With HISS, we obtain for NbPt [#123] (on the lattice of NbRh) (remark: without LO-TO splitting) a highest-frequency Γ mode without LO–TO splitting of 240 cm^-1.

Calculations on In4PAsSb2 [Pmm2] (at 6 GPa) with PBEsol (remark: without LO-TO splitting) yield a highest-frequency Γ mode without LO–TO splitting of 326 cm^-1.

Calculations on Ge7SSe5Te [R3m] with r2SCAN (remark: doubtful: it relaxed to a cell whose proportions differ from the given one's by over 8%; without LO-TO splitting) yield a highest-frequency Γ mode without LO–TO splitting of 256 cm^-1.

Experimentally, unstrained SrO (Fm-3m) has a highest zone-centre phonon of 227 cm⁻¹ (infrared dielectric response). With PBEsol, we obtain for rocksalt strontia (-2.4% biaxial strain in the (110) plane) (remark: without LO-TO splitting) a highest-frequency Γ mode without LO–TO splitting of 262 cm^-1.

With PBEsol, we obtain for MgLu₃O [#221] (remark: without LO-TO splitting) a highest-frequency Γ mode without LO–TO splitting of 377 cm^-1.

With PBEsol, we obtain for TaMoRu₃Ag₃ [#187] (remark: without LO-TO splitting) a highest-frequency Γ mode without LO–TO splitting of 245 cm^-1.

Calculations on Sn5Si3 [Amm2] with r2SCAN (remark: without LO-TO splitting) yield a highest-frequency Γ mode without LO–TO splitting of 389 cm^-1.

With PET-OMat-S (machine-learned potential), we obtain for SrRuRhSi₂ [#119] (remark: without LO-TO splitting) a highest-frequency Γ mode without LO–TO splitting of 369 cm^-1.

Calculations on Ag₂Te₂Se [#12] (+2.4% shear strain between [100] and [010]) with r2SCAN (remark: without LO-TO splitting) yield a highest-frequency Γ mode without LO–TO splitting of 187 cm^-1.

Calculations on In₅P₂AsN₂ [#160] with MACE-MPA-0 (machine-learned potential) (remark: without LO-TO splitting) yield a highest-frequency Γ mode without LO–TO splitting of 516 cm^-1.

With PET-OMat-S (machine-learned potential), we obtain for B₂CSe [#122] (on the lattice of B2CS) (remark: without LO-TO splitting) a highest-frequency Γ mode without LO–TO splitting of 1090 cm^-1.

With r2SCAN, we obtain for ε1-copper germanide (-1% uniaxial strain along [001]) (remark: without LO-TO splitting) a highest-frequency Γ mode without LO–TO splitting of 240 cm^-1.